Simulation summary

- Cd2Ag3PO6 [C2/m, No. 12]: MACE-MPA-0 (machine-learned potential) bulk elastic modulus 113 GPa
- C38-type manganese aluminum germanide, biaxial ε_∥ = -1.5%, (001) plane: SevenNet-l3i5 (machine-learned potential) volume 15 A^3/atom [measured: unstrained MnAlGe (P4/nmm): volume = 15.15 Å³/atom (diffraction)]
- zinc(II) selenide [I4/m, No. 87]: DD-RSH-CAM calculated electronic band gap 3.0 eV [measured: ZnSe (zincblende, F-43m): band gap = 2.7 eV (298 K)]
- C8H6O2 [P21/c]: r2SCAN+D3(BJ) softest optical mode frequency at q = 0 (negative if unstable) 42.90 cm⁻¹
- Mn4WTi5 [P4/mmm, No. 123], 8 GPa: r²SCAN volume 13 A^3/atom
- CrTi3B4 [R-3m, No. 166]: SCAN+rVV10 (remark: doubtful: it includes the strain energy of another functional's geometry) ΔE_f -0.3 eV per atom
- MoNbTi2S8 [Pmm2, No. 25]: PBEsol DOS within ~0.4 eV of E_F 0.500 states/eV per atom
- C12H14Cl2N2O8 [P-1]: vdW-DF3-opt1 calculated electronic band gap 3.1 eV
- rubidium tetrafluoroaurate(III) [P4/mmm, No. 123], 5 GPa: r2SCAN+D3(BJ) DOS within ~0.2 eV of E_F 0.148 states/eV per atom
- Zr3Ti3C2N4 [Pmm2]: PET-OMAD-S (machine-learned potential) shear modulus (VRH average) 155.7 GPa, modulus of elasticity (Hill average) 384.4 GPa, Voigt-Reuss-Hill Poisson ratio ν_VRH 0.234, longitudinal wave speed c_L in a polycrystal 8.408 km s⁻¹, shear sound speed (polycrystalline) 4.954 km s⁻¹, elastic Debye temperature θ_D 738.4 K
- Ir5RuMoTa [Pmm2, No. 25]: HSEsol DOS within ~0.2 eV of E_F 0.281 states/eV per atom
- GaCsSe3 [Cc, No. 9]: PBEsol volume 32 A^3/atom [measured: GaCsSe3 (P21/c): volume = 32.34 Å³/atom (diffraction)]